YLa5As6 (space group C2/m) was studied in DFT-PBEsol, where its computed E_gap equals 0.00 eV.
ordered CdHf0.5Zr0.5N2 (space group P2/m) was studied in hybrid DFT (HSE06), where its computed E_gap equals 2.78 eV.
ZnY2SiN4 (space group I-42m) was studied in r2SCANh, where its computed E_gap equals 1.78 eV.
Experiment gives TiSe2 (1T, normal state (1x1x1), P-3m1) a band gap of 0.08 eV (300 K, ARPES). Within DFT (LDA), titanium(IV) selenide (space group P63mc) is found to have a computed E_gap of 0.00 eV.
Within HSE06+D3, SeBr3 (space group Cm) is found to have a computed E_gap of 2.30 eV.
AgPtF6 (space group R-3) (started as P-1) was studied in DFT (r2SCAN), where its computed E_gap equals 0.00 eV.
Within DD-r2SCANH, carbon dioxide (space group Pbcn) is found to have a computed E_gap of 12.03 eV.
Na3AuTe2 (space group I4132) (+1.2% uniaxial strain along [111]) was studied in DFT-PBEsol, where its computed E_gap equals 2.06 eV.
Bi4Ga4CdSe (space group R3m) was studied in hybrid DFT (HSE06), where its computed E_gap equals 0.00 eV.
Ba2MgSeO6 (space group Fm-3m) was studied in hybrid DFT (HSE06), where its computed E_gap equals 2.60 eV.
PbN3Br (space group P21/m) was studied in DFT-PBEsol, where its computed E_gap equals 2.75 eV.
Within mBEEF, PbTl2Br4 (space group C2/m) (-2.4% uniaxial strain along [100]) is found to have a computed E_gap of 2.72 eV.
Measurements on Gd2Sn2O7 (Fd-3m) find a band gap of 4.9 eV (experimental value quoted from Pei et al.). gadolinium stannate (space group C2/m) was studied in DFT (r2SCAN), where its computed E_gap equals 3.01 eV.
Within DFT (r2SCAN), Al3Ga2O8 (space group C2/m) (-1.5% uniaxial strain along [100], other dimensions held) is found to have a computed E_gap of 0.00 eV.
Within HSE06+D3, C4H20Cl6Ir2O6 (space group P-1) (at 2 GPa) is found to have a computed E_gap of 3.77 eV.
Within rev-vdW-DF2, GaIn3N3Sb (space group P3m1) (+1.5% uniaxial strain along [0001]) is found to have a computed E_gap of 0.00 eV.
Within hybrid DFT (HSE06), C5H12Cl2N2Pd (space group P212121) is found to have a computed E_gap of 3.86 eV.
Within mBEEF, KLiInAs (space group R3m) is found to have a computed E_gap of 1.04 eV.
Within r2SCAN+rVV10, In3Ag4MgCa2 (space group P-4m2) is found to have a computed E_gap of 0.00 eV.
strontium zinc tungstate (space group I4/m) was studied in DFT (r2SCAN), where its computed E_gap equals 3.39 eV.
Within HSE06+D3(BJ), nickel diselenide (space group P-3m1) is found to have a computed E_gap of 0.00 eV.
Zr3O (space group P6322) (+1% biaxial strain in the (0001) plane) was studied in DFT (r2SCAN), where its computed E_gap equals 0.00 eV.
Within DFT (LDA), PtSn2S3Se3 (space group P3m1) (+0.8% biaxial strain in the (0001) plane) is found to have a computed E_gap of 0.18 eV.
Within hybrid DFT (HSE06), IrCs4S4 (space group C2/m) (remark: not the ground state) is found to have a computed E_gap of 0.91 eV.
CoAg4 (space group Ibam) was studied in HSE12, where its computed E_gap equals 0.00 eV.
Within DFT (r2SCAN), Ni2Pd2Pt4Fe11Mn (space group I4mm) is found to have a computed E_gap of 0.00 eV.
Within DFT (LDA), Ti3S4Te2 (space group P-3m1) is found to have a computed E_gap of 0.00 eV.
Cu2Ag2Co3 (space group Cm) (at 15 GPa) was studied in PBEsol+DMFT, where its computed E_gap equals 0.00 eV.
Measurements on Cd0.25Zn0.75O (alloy, P63mc) find a band gap of 2.46 eV (film, near-band-edge luminescence). ordered Cd0.25Zn0.75O (space group P-4m2) (-2.25% biaxial strain in the (001) plane) was studied in WC (remark: doubtful: the gap is so narrow that the bands may be crossed or inverted), where its computed E_gap equals 0.12 eV.
Experimentally, unstrained Ga5CoY (P4/mmm) has a band gap of 0 eV (a metal, no gap). Within vdW-DF-cx, Ga5CoY (space group P4/mmm) (+1.5% biaxial strain in the (001) plane) is found to have a computed E_gap of 0.00 eV.
Measurements on unstrained Y2O3 (Ia-3) find a band gap of 5.6 eV (approximate value). A-type Y2O3 (space group P-3m1) (-2.4% uniaxial strain along [1-100]) was studied in hybrid DFT (HSE06), where its computed E_gap equals 5.79 eV.
Within vdW-DF-cx, In3ScS6 (space group R3) is found to have a computed E_gap of 1.41 eV.